Simulation summary

- AgAu5Sn4Sb4 (No. 2): PET-MAD-S 1.6 (machine-learned potential) volume per atom 24.5 A^3/atom
- InAlO3, film, in (100) orientation,, with a thickness of about 10 Å, orientation given in the ordered crystal's own axes: MS-PBEl ionization potential (IP) 6.73 eV
- Be12Au (No. 139), Cu-on-Au substitution, 1/4 substitution: HSE06 density of states within about 0.4 eV of the Fermi energy 0.200 states/eV per atom
- In2Ga5AlP8 (No. 156), neutral Li in an interstitial position, 48-atom simulation cell: r2SCAN largest atomic shift in the host crystal 0.113 Å
- PtAu4Ag (No. 36), (010) surface plane, 7.4-Å-thick slab: EAM (force field) (remark: doubtful: the cells may differ in a second way, such as a distortion that only some of them made, so their differences needn't come from the stated change) surface energy 1.11 J/m^2
- Ti3Si5C8 (No. 6), N-on-C substitution (site 3 of 8), 1/16 substitution: HSE06 substitution energy -2.02 eV
- MnFe5Ni (No. 160): MACE-MPA-0 (machine-learned potential) bulk modulus K 115 GPa
- La2MnNiO6 (No. 14): CAM-B3LYP calculated width of the largest electronic gap close to EF 5.904 eV, calculated energy of the lowest unoccupied state relative to the highest occupied state 5.904 eV, largest atomic spin magnetic moment 2.782 Bohr magnetons; vs observed: optical gap = 1.42 eV (assuming direct allowed transitions, at an unstated temperature, from a Tauc plot of absorption, on a polycrystal); La2MnNiO6 (double perovskite): ordered moment = 3 μB (ceramic, for Mn, neutron diffraction)